Computed values

CoPd (P-6m2) was studied in DFT-PBE, where its density ρ equals 10.26 g/cm³, its mean nearest-neighbour distance equals 2.636 Å, its cell length a equals 2.694 Å, its c lattice constant equals 4.257 Å and its average distance from the Pd site to its 12 nearest neighbors equals 2.665 Å.
When PbTe (Fm-3m) is measured, the density is 8.2 g/cm³ (rock salt, 300 K) and a = 6.45 Å (286 K). Within DFT-r2SCAN, altaite (PbTe) is found to have a density ρ of 8.015 g/cm³, a mean nearest-neighbour distance of 3.261 Å, a cell length a of 6.522 Å and an average distance from the Te site to its 6 nearest neighbors of 3.261 Å.
Experiment gives Cu2ZnSnSe4 (tetragonal, I-4) a density of 5.68 g/cm³ (experimental). Cu2ZnSnSe4 (Fmm2) was studied in DFT-PBE, where its density ρ equals 5.427 g/cm³ and its mean nearest-neighbour distance equals 2.466 Å.
Al4TeSe2S (P3m1) was studied in PBE+D3(BJ), where its density ρ equals 3.511 g/cm³, its mean nearest-neighbour distance equals 2.473 Å, its cell length a equals 3.772 Å, its c lattice constant equals 16.34 Å and its average distance from the Al site to its 4 nearest neighbors equals 2.499 Å.
InLiSe (P4/mmm) was studied in DFT-PBE, where its density ρ equals 4.302 g/cm³, its mean nearest-neighbour distance equals 2.686 Å, its cell length a equals 3.744 Å, its c lattice constant equals 5.527 Å and its average distance from the Li site to its 4 nearest neighbors equals 2.647 Å.
Within DFT-r2SCAN, HfMoN2 (P-6m2) is found to have a density ρ of 11.65 g/cm³, a mean nearest-neighbour distance of 2.191 Å, a cell length a of 2.980 Å and a c lattice constant of 5.605 Å.
Experimentally, SiC (P63mc) has a density of 3.21 g/cm³ (6H) and a = 3.081, c = 15.117 Å (6H). 6H-SiC was studied in DFT-PBE, where its density ρ equals 3.175 g/cm³, its mean nearest-neighbour distance equals 1.894 Å, its cell length a equals 3.094 Å, its c lattice constant equals 15.18 Å and its minimum Si–neighbor distance d_min equals 1.893 Å.
Within DFT-PBEsol, In2AlGaSe6 (P1) is found to have a density ρ of 4.947 g/cm³, a mean nearest-neighbour distance of 2.418 Å, a cell length a of 6.918 Å, a b of 6.924 Å, a c lattice constant of 7.523 Å and an average first-shell bond length around the Se site of 2.516 Å.
Measurements on CoP (MnP type, Pnma) find a density of 6.24 g/cm³. CoP (P63/mmc) was studied in DFT-r2SCAN, where its density ρ equals 6.373 g/cm³, its mean nearest-neighbour distance equals 2.278 Å, its cell length a equals 3.345 Å, its c lattice constant equals 4.834 Å and its minimum Co–neighbor distance d_min equals 2.278 Å.
Within DFT (LDA), ZrGe2SiO8 (Cmmm) is found to have a density ρ of 5.674 g/cm³ and a mean nearest-neighbour distance of 1.849 Å.
FeCoNi2 (Cmmm) was studied in DFT-PBE, where its density ρ equals 8.682 g/cm³, its mean nearest-neighbour distance equals 2.479 Å, its cell length a equals 4.960 Å, its b equals 7.222 Å, its c lattice constant equals 2.479 Å and its average distance from the Ni site to its 12 nearest neighbors equals 2.504 Å.
Within DFT-PBEsol, AgZn (Fd-3m) is found to have a density ρ of 9.351 g/cm³, a mean nearest-neighbour distance of 2.714 Å, a cell length a of 6.267 Å and an average distance from the Zn site to its 8 nearest neighbors of 2.714 Å.
Within DFT-PBE, Ba3Zr2SnO9 (P4/mmm) is found to have a density ρ of 6.312 g/cm³, a mean nearest-neighbour distance of 2.276 Å, a cell length a of 4.229 Å, a c lattice constant of 12.61 Å and an average distance from the Zr site to its 5 nearest neighbors of 2.114 Å.
When YTaO4 (phase not stated) is measured, the density is 7.5 g/cm³ (Nb-activated phosphor). Within DFT (LDA), YTaO4 (P-4m2) is found to have a density ρ of 8.423 g/cm³, a mean nearest-neighbour distance of 2.092 Å, a cell length a of 3.533 Å, a c lattice constant of 5.274 Å and an average distance from the Y site to its 4 nearest neighbors of 2.165 Å.
SnBiSbS4 (I-4m2) was studied in DFT-PBEsol, where its density ρ equals 5.512 g/cm³, its mean nearest-neighbour distance equals 2.752 Å, its cell length a equals 5.584 Å, its c lattice constant equals 11.16 Å and its average first-shell bond length around the S site equals 2.783 Å.
Within DFT-PBEsol, ErCoMnSi2 (I-4m2) (remark: not the ground state) is found to have a density ρ of 7.670 g/cm³, a mean nearest-neighbour distance of 2.427 Å, a cell length a of 3.864 Å, a c lattice constant of 9.780 Å and an average distance from the Er site to its 18 nearest neighbors of 3.123 Å.
PtNi4Si10 (R-3m) was studied in DFT-PBEsol, where its density ρ equals 5.747 g/cm³, its mean nearest-neighbour distance equals 2.333 Å, its cell length a equals 3.873 Å, its c lattice constant equals 47.42 Å and its average distance from the Pt site to its 8 nearest neighbors equals 2.464 Å.
Ge3HfO8 (P2/m) was studied in DFT-PBEsol, where its density ρ equals 7.146 g/cm³, its mean nearest-neighbour distance equals 1.915 Å, its cell length a equals 4.520 Å, its b equals 2.971 Å, its c lattice constant equals 9.073 Å and its lattice angle β of the conventional cell equals 90.31 deg.
W2Mg3 (Fmmm) was studied in DFT-PBE, where its density ρ equals 8.221 g/cm³, its mean nearest-neighbour distance equals 2.766 Å, its cell length a equals 3.462 Å, its b equals 4.314 Å, its c lattice constant equals 23.84 Å and its average distance from the Mg site to its 14 nearest neighbors equals 3.068 Å.
Sc2TiFeO6 (Amm2) was studied in DFT-r2SCAN, where its density ρ equals 2.915 g/cm³, its mean nearest-neighbour distance equals 1.875 Å, its cell length a equals 6.188 Å, its b equals 5.867 Å, its c lattice constant equals 9.089 Å and its average distance from the Sc site to its 3 nearest neighbors equals 2.018 Å.
Within DFT-PBE, HfSi3O8 (Immm) is found to have a density ρ of 5.812 g/cm³, a mean nearest-neighbour distance of 1.818 Å, a cell length a of 5.728 Å, a b of 6.096 Å, a c lattice constant of 6.394 Å and an average distance from the Hf site to its 6 nearest neighbors of 2.034 Å.
Within DFT-PBE, Pb2TiZrO6 (P4/mmm) is found to have a density ρ of 7.955 g/cm³, a mean nearest-neighbour distance of 2.173 Å, a cell length a of 5.746 Å, a c lattice constant of 4.106 Å and an average distance from the Zr site to its 6 nearest neighbors of 2.083 Å.
Measurements on CaH2O2 (P-3m1) find a density of 2.3 g/cm³ (portlandite) and a = 3.6, c = 4.9 Å (CdI2 type). CaH2O2 (P-3m1) was studied in r²SCAN+rVV10, where its density ρ equals 2.348 g/cm³, its mean nearest-neighbour distance equals 1.246 Å, its cell length a equals 3.572 Å, its c lattice constant equals 4.742 Å and its average distance from the Ca site to its 6 nearest neighbors equals 2.362 Å.
Co4ZnGe3 (R3) was studied in DFT-PBEsol, where its density ρ equals 9.085 g/cm³, its mean nearest-neighbour distance equals 2.342 Å, its cell length a equals 6.389 Å, its c lattice constant equals 8.051 Å and its average distance from the Zn site to its 13 nearest neighbors equals 2.619 Å.
Cu2GaScO4 (P-3m1) was studied in DFT-PBEsol, where its density ρ equals 5.383 g/cm³, its mean nearest-neighbour distance equals 1.884 Å, its cell length a equals 3.092 Å, its c lattice constant equals 11.39 Å and its average distance from the Sc site to its 6 nearest neighbors equals 2.079 Å.
NiCo2Se4 (Fd-3m) was studied in DFT-PBEsol, where its density ρ equals 7.123 g/cm³, its mean nearest-neighbour distance equals 2.282 Å, its cell length a equals 9.720 Å and its average distance from the Se site to its 4 nearest neighbors equals 2.323 Å.
NbSiC2 (P3m1) was studied in DFT-PBEsol, where its density ρ equals 4.957 g/cm³, its mean nearest-neighbour distance equals 1.958 Å, its cell length a equals 3.213 Å, its c lattice constant equals 16.30 Å and its average distance from the Nb site to its 4 nearest neighbors equals 2.056 Å.
Hf2ZrSiO8 (Pm) was studied in DFT-PBEsol, where its density ρ equals 7.659 g/cm³, its mean nearest-neighbour distance equals 1.893 Å, its cell length a equals 5.365 Å, its b equals 3.507 Å, its c lattice constant equals 7.113 Å and its lattice angle β of the conventional cell equals 101.7 deg.
Experimentally, LiIn (Fd-3m) has a density of 5.158 g/cm³ (single crystal, 293 K) and a = 6.79 Å (NaTl type, 300 K, neutron diffraction). Within DFT-PBE, NaTl-type LiIn is found to have a density ρ of 4.979 g/cm³, a mean nearest-neighbour distance of 2.977 Å, a cell length a of 6.874 Å and an average distance from the In site to its 8 nearest neighbors of 2.977 Å.
Experimentally, FeSe2 (Pnnm) has a density of 7.07 g/cm³ (ferroselite, calculated from unit cell, X-ray density) and a = 4.783, b = 5.777, c = 3.579 Å (50 K, diffraction, on the paper's own axes). Within DFT-PBEsol, marcasite-type FeSe2 (Pnnm) is found to have a density ρ of 7.435 g/cm³, a mean nearest-neighbour distance of 2.330 Å, a cell length a of 4.726 Å, a b of 5.694 Å, a c lattice constant of 3.549 Å and an average distance from the Se site to its 4 nearest neighbors of 2.395 Å.
SrZn4S5 (R-3m) was studied in DFT-PBEsol, where its density ρ equals 4.784 g/cm³, its mean nearest-neighbour distance equals 2.568 Å, its cell length a equals 3.685 Å, its c lattice constant equals 45.10 Å and its average distance from the Zn site to its 6 nearest neighbors equals 2.546 Å.
YAuS3 (C2/c) was studied in DFT-PBE, where its density ρ equals 5.366 g/cm³, its mean nearest-neighbour distance equals 2.461 Å, its cell length a equals 5.313 Å, its b equals 12.11 Å, its c lattice constant equals 7.646 Å and its lattice angle β of the conventional cell equals 105.9 deg.